DFT results

Hf$_4$ZrTiN$_4$ (P2/m) / vdW-DF2 / density of states within about 0.4 eV of the Fermi level: 0.491 states/eV per atom / energy of mixing from Hf2ZrN2 and Hf2TiN2 in the R-3m structure: 8.131 meV/atom
Sr2ZnSe2F2 (P-4m2) / SevenNet-l3i5 (machine-learned potential) / lowest optical phonon at the zone centre (negative if imaginary): 64.24 cm⁻¹
ilmenite-type ZnTiO3 (R-3), +0.75% uniaxial strain along [0001] / r2SCAN+D3(BJ)-ATM / energy relative to the unstrained cell: 0.403 meV/atom / uniaxial stress, positive in tension: 1.679 GPa
TlInS$_2$-II / DFT-HSE06 / calculated smallest direct gap: 1.836 eV [experimental value: TlInS2 (monoclinic layered, C2/c): smallest direct gap 2.28 eV (300 K, optical measurements)]